First-principles data

At the DFT-PBEsol level, Co substituting for Rh in AgRhF4 in P21/c (1 in 4) (remark: doubtful: the moment doesn't fit the electron count, so bands are partly filled on this k-mesh) shows a calculated largest gap near E_F of 0.385 eV and a calculated energy gap between occupied and unoccupied states of 0.000 eV.

According to B3PW91, MgPb2Se3 in P-3m1 has a calculated largest gap near E_F of 1.055 eV and a calculated energy gap between occupied and unoccupied states of 1.055 eV.

According to hybrid DFT (HSE06), phosphorus on the selenium site (site 2 of 3) in ordered Sn0.75Ge0.25Se in Pmn2_1 (on 1 of 16 sublattice sites) has a calculated largest gap near E_F of 0.341 eV and a calculated energy gap between occupied and unoccupied states of 0.000 eV.

According to hybrid DFT (HSE06), hydrogen on the oxygen site (site 2 of 5) in X1-lutetium orthosilicate (on 1 of 20 sublattice sites) has a calculated largest gap near E_F of 4.262 eV, a calculated energy gap between occupied and unoccupied states of 1.596 eV, a net μ_spin per cell of 1 μB and a largest local spin magnetic moment μ_spin of 0.085 μB. Experiment gives undoped Lu2SiO5 (C2/c) an optical gap of 6.6 eV (8 K).

According to hybrid DFT (HSE06), oxygen on the sulfur site (site 2 of 3) in Cu2ZnSnS3Se in P1 (on 1 of 12 sublattice sites) has a calculated largest gap near E_F of 0.982 eV and a calculated energy gap between occupied and unoccupied states of 0.982 eV.

According to DFT (LDA), TiSi2C3 in P3m1 has a calculated largest gap near E_F of 1.191 eV and a calculated energy gap between occupied and unoccupied states of 1.191 eV.

At the hybrid DFT (HSE06) level, hafnium on the antimony site in SbAlTe3 in P-1 (on 1 of 6 sublattice sites) shows a calculated largest gap near E_F of 0.207 eV and a calculated energy gap between occupied and unoccupied states of 0.000 eV.

According to r2SCANh, erbium on the magnesium site (4-fold site) in Mg3Nb6O11 in P-3m1 (on 1 of 6 sublattice sites) has a calculated largest gap near E_F of 0.677 eV and a calculated energy gap between occupied and unoccupied states of 0.000 eV.